formula, symmetry, experiment, method, remark, result
monoclinic Cu2Ti2O5, #8, -, DFT-r2SCAN, -, total magnetic moment per atom 0.00 μ_B/atom
trigonal Al2WO6, #162, -, the RPA on formation and cohesion (on r²SCAN's orbitals), -, formation energy E_f at the RPA level -2.80 eV per atom; cohesive energy E_coh from ACFDT-RPA 6.09 eV per atom
rhombohedral FeScGeSe5, #160, -, r²SCAN+rVV10, -, ρ_calc 5.37 g/cm3; E_compound − E_competing phases 143 meV per atom; crystal binding energy relative to isolated atoms 4.04 eV per atom; electronic density of states at the Fermi level N(EF) 0.37 per eV per atom
orthorhombic MnNb2N3, #63, -, DFT-r2SCAN, -, atomic volume 10.6 Å^3/atom
triclinic RuIrSn6, #2, -, "PET-MAD, harmonic, on a structure that the potential relaxed and DFT didn't", -, "wavenumber of the lowest-lying q = 0 optical phonon computed with an ML potential (negative for an unstable mode) 15 1/cm; maximum phonon frequency at Γ from a machine-learned interatomic potential (no NAC) 220 1/cm; phonon ω_min over cell-doubling q (ML potential, < 0 if imaginary) -6 1/cm; maximum phonon frequency (machine-learning potential) 224 1/cm"
orthorhombic Mg2SiO4 (magnesium orthosilicate), #51, "Mg2SiO4 (olivine, Pnma): bulk modulus = 129 GPa (single crystal, Brillouin scattering)", DFT-r2SCAN, -, compression modulus 179 GPa
orthorhombic PrH3 (praseodymium trihydride), #58, -, DFT-r2SCAN, 4f levels left out, calculated Eg 1.49 eV
monoclinic FeZrO2(O2), #7, -, r²SCAN+U, -, atomic volume 11.0 Å^3/atom
orthorhombic KNO(110) surface, #44, -, r²SCAN+rVV10, perhaps lowered by a distortion, surface formation energy 0.16 J/m2
CaReO3, R-3c, -, DFT-r2SCAN, -, maximum atomic magnetic moment μ_max 1.20 μ_B; spontaneous magnetization 0.00 T; energy gain of the FM state over the most stable alternative spin configuration -418 meV per magnetic atom
cubic Co5Ni3, #229, -, DFT-r2SCAN, -, rigidity modulus 64 GPa; tensile modulus 172 GPa
orthorhombic V2P (divanadium phosphide), #38, -, DFT-r2SCAN, -, total magnetic moment per atom 0.00 μ_B/atom
SnSiO4, I-42m, -, r²SCAN+rVV10, -, total magnetic moment per atom 0.00 μ_B/atom
MnV3O6, P1, -, r²SCAN+U, -, E_form -2.41 eV per atom
tetragonal Ba3Ta4TcO15, #127, -, DFT-r2SCAN, -, E_form -3.09 eV per atom
tetragonal Sr2La3Fe2Nb2P2N7, #139, -, DFT-r2SCAN, -, atomic volume 16.5 Å^3/atom